Computed values

## Al1 Sb3 Ti2 [No. 115], (111) surface
DFT-r2SCAN results
specific surface energy: 0.96 J/m²

## Pt5Au4 [I4/mmm]
r2SCAN+rVV10 results
net magnetization: 0.00 μ_B/atom

## B2 Hf1 Ru1 [No. 62], (111) surface
DFT-r2SCAN results
work function: 3.96 eV

## CuGa3As2Se2 [P-4m2], (001) surface
the study of adsorption in HSE06 (starting from r2SCAN's structures) results
hybrid-DFT (HSE06) adsorption energy for *H: 1.43 eV

## In32 P31 Si1 [No. 215], (110) surface
r2SCAN+rVV10 results
specific surface energy: 0.84 J/m²

## O6 Sn2 Ti1 [No. 136]
r2SCAN+U results
shear modulus G: 105 GPa
Young's modulus: 271 GPa

## C4H10ONBr [P21/c]
r2SCAN+rVV10 results
average volume per atom: 8.9 A^3/atom
observed: volume = 9.24 Å³/atom (173 K, diffraction)

## Ti2Co3Sn [P-3m1]
DFT-r2SCAN results
max. atomic moment: 1.43 μ_B
magnetic polarization J: 0.42 T
Fermi-level spin polarization magnitude: 100 %
energy gain of the FM state over the most stable alternative spin configuration: 24 meV per magnetic atom

## 2H delafossite copper aluminum dioxide
DFT-r2SCAN results
DOS effective mass of electrons m<sub>de</sub>: 0.87 m_e
m*<sub>DOS</sub>,h: 25.56 m_e
minimum CB to CB+1 separation ΔE<sub>min</sub> around the CBM: 1.29 eV
lightest principal electron mass: 0.40 m_e
maximum directional electron effective mass: 1.35 m_e
magnitude of the exchange splitting of the conduction band edge: 0.00 eV

## half-Heusler MgCuBi
DFT-r2SCAN results
shear modulus G: 34 GPa
Young's modulus: 87 GPa

## C4 Hf3 Mo1 [No. 166], temperature: 1600
PET-MAD, by classical dynamics at 300 K results
coefficient of linear thermal expansion (CLTE) at 300 K from MD simulations using a universal machine-learning potential: 7.9 ppm/°C

## Cd2 Mg1 S1 Se2 [No. 36]
a hybrid's calculation of manganese's light (HSE06 ΔSCF on r2SCAN+U's structure, scaled to measurement) results
E<sub>em</sub>(Mn²⁺): 2.167 eV

## Y4NiMn3O12 [P-1]
r2SCAN+U results
max. atomic moment: 3.34 μ_B
magnetic polarization J: 0.68 T
energy gain of the FM state over the most stable alternative spin configuration: 9 meV per magnetic atom

## Ga3 Ni4 Si1 [No. 229], (110) surface
DFT-r2SCAN results
remark: on the NiGa side of (110), next to Ni
r2SCAN activation energy for H<sub>2</sub> dissociation from the gas phase: 0.392 eV
r2SCAN saddle-point energy for H<sub>2</sub> dissociation: 0.39 eV
r2SCAN energy of H<sub>2</sub> fragments coadsorbed on neighboring sites: -0.08 eV

## Ga2 O1 Sc4 [No. 139], (001) surface
r2SCAN+rVV10 results
specific surface energy: 1.12 J/m²

## Cu8 Ge3 [No. 11]
r2SCAN+rVV10 results
area-averaged γ of the equilibrium crystal shape (ECS): 1.28 J/m²
proportion of the equilibrium particle surface occupied by the dominant facet type: 25 %
Wulff shape flatness: 1.12
Wulff shape elongation: 1.04
energy of formation for a particle 5 nanometres in size: 0.158 eV/atom

## Ga4 K1 Na3 Te6 [No. 12], (021) surface
r2SCAN+rVV10 results
specific surface energy: 0.41 J/m²

## Ta3Si2 [P4/mbm], (211) surface
the study of adsorption in HSE06 (starting from r2SCAN's structures) results
hybrid-DFT (HSE06) adsorption energy for *H: -1.09 eV
hybrid-DFT (HSE06) adsorption energy for *S: -3.14 eV
HSE06 adsorption energy of H relative to that of S: 2.05 eV

## Lu1 O4 Y1 [No. 8]
DFT-r2SCAN results
mass per unit volume: 7.22 g/cm3
decomposition energy (negative if stable): 15 meV per atom
cohesive energy per atom: 6.48 eV/atom

## Ba4 Bi1 S2 [No. 63], (130) surface
r2SCAN+rVV10 results
specific surface energy: 0.46 J/m²

## Mg2 S4 Se1 Zn3 [No. 119]
r2SCAN+rVV10 results
average volume per atom: 21.2 A^3/atom

## Bi10 Ca2 O17 [No. 1]
r2SCAN+rVV10 results
calculated isolated monolayer bandgap: 3.23 eV

## As4 Be1 Si2 Zn1 [No. 82], (100) surface
r2SCAN+rVV10 results
specific surface energy: 1.05 J/m²

## Li1 Sb1 Se2 [No. 15]
DFT-HSE06 results
remark: without spin-orbit coupling
calculated band gap: 0.10 eV